Computed values

sigma-nickel pyrophosphate [P2_1/c, #14], (010) facet, d_slab = 14.7 Å; HISS (remark: not the ground state); E_vac − E_VBM 9.02 eV
FeF2 (iron(II) fluoride), slab model of the (001) surface, ~10 Å thick, outermost F replaced by H; DFT (r2SCAN) (remark: doubtful: the result may owe much to the strain of another method's geometry); E_vac − E_VBM 4.26 eV
YSbS3 [P2_1/m, #11], (010) facet, d_slab = 12.2 Å; DFT (PBEsol); E_vac − E_VBM 5.00 eV
CoTeMoO6, neutral Va_O (1-fold site) in a sheet, 36 atoms per supercell; DFT (PBEsol) (remark: not the ground state; doubtful); E_vac − E_VBM 5.02 eV
CrCs2F6 [Fm-3m, #225], (110) facet, d_slab = 9.4 Å; N12-SX; E_vac − E_VBM 8.42 eV
Ga3In3STe5 [Cm, #8], two-dimensional crystal, 1L; r2SCAN+D4 (remark: doubtful); E_vac − E_VBM 5.39 eV
wolframite-type scandium tantalate [P2/c, #13], (110) facet, d_slab = 3.7 Å; TASK; E_vac − E_VBM 7.11 eV
MgZnSSe [R3m], (11-20) surface, 6.0 Å film; HSE06@PBE; E_vac − E_VBM 6.59 eV
SrCaNF [R3m], (11-20) surface, 9.0 Å film; DFT (r2SCAN); E_vac − E_VBM 2.61 eV
GeTe (germanium telluride), two-dimensional crystal; DFT (LDA); E_vac − E_VBM 5.31 eV
GaCaLiF6 [P312, #149], (11-20) facet, d_slab = 7.6 Å; DFT (r2SCAN); E_vac − E_VBM 8.80 eV
tetragonal lanthanum niobate, (101) facet, d_slab = 4.9 Å; r2SCAN+rVV10+SOC; E_vac − E_VBM 6.99 eV
Ca4GeS5, slab model of the (100) surface, around 9 Å in thickness, indices relative to the ordered structure's axes; hybrid DFT (HSE06); E_vac − E_VBM 4.65 eV
CoSb2-type rhodium diphosphide, (100) facet, d_slab = 10.6 Å; rev-vdW-DF2; E_vac − E_VBM 5.46 eV
Sn2TeS6 [P-31m], sheet, 2 layers; HSE12s; E_vac − E_VBM 6.44 eV
Sc2GeTe [R3m, #160], (11-20) facet, d_slab = 4.0 Å; DFT (PBEsol); E_vac − E_VBM 4.10 eV
AgAlTe2 (silver aluminum telluride) [Pmn2_1, #31], (100) facet, d_slab = 8.8 Å; DFT (r2SCAN); E_vac − E_VBM 5.58 eV
BeCN2 [I-4m2, #119], (100) facet, d_slab = 14.8 Å; DFT (r2SCAN); E_vac − E_VBM 6.32 eV
Rb4OBr2 [I4/mmm, #139], (100) facet, d_slab = 8.1 Å; hybrid DFT (HSE06); E_vac − E_VBM 2.97 eV
MoBiF6 [R-3], (10-10) surface, 4.9 Å film; DFT (r2SCAN); E_vac − E_VBM 5.38 eV
SnI2 (tin(II) iodide) [C2/m, #12], two-dimensional crystal, 2-layer; DFT (r2SCAN); E_vac − E_VBM 5.96 eV; vs lab value: SnI2 (C2/m): ionisation energy 5.64 eV (film, UPS)
CdRb2O2 [Pbcn, #60], (010) facet, d_slab = 9.5 Å; hybrid DFT (HSE06); E_vac − E_VBM 3.64 eV
AuLaO [P4/nmm, #129], (101) facet, d_slab = 3.5 Å; hybrid DFT (HSE06); E_vac − E_VBM 3.92 eV
FrSeO2F [P2_1/m, #11], (010) facet, d_slab = 16.5 Å; DFT (PBEsol) (remark: doubtful: the cell isn't fully relaxed); E_vac − E_VBM 6.59 eV